GdPd3B (Pm-3m): calculated and measured properties

### Lattice constant a
| source | value | notes |
|---|---|---|
| PBEsol | 4.276 Å | calculated |
| expt. | 4.146 Å | diffraction |

### Volume
| source | value | notes |
|---|---|---|
| HISS | 15.98 Å³/atom | calculated |
| MACE-MPA-0 (machine-learned potential) | 16.25 Å³/atom | calculated |
| PET-OMat-S (machine-learned potential) | 16.34 Å³/atom | calculated |
| HSE06 | 16.03 Å³/atom | calculated |
| LDA+U | 15.24 Å³/atom | calculated |
| r2SCAN | 16.01 Å³/atom | calculated |
| PBEsol | 15.63 Å³/atom | calculated |
| expt. | 14.25 Å³/atom | diffraction |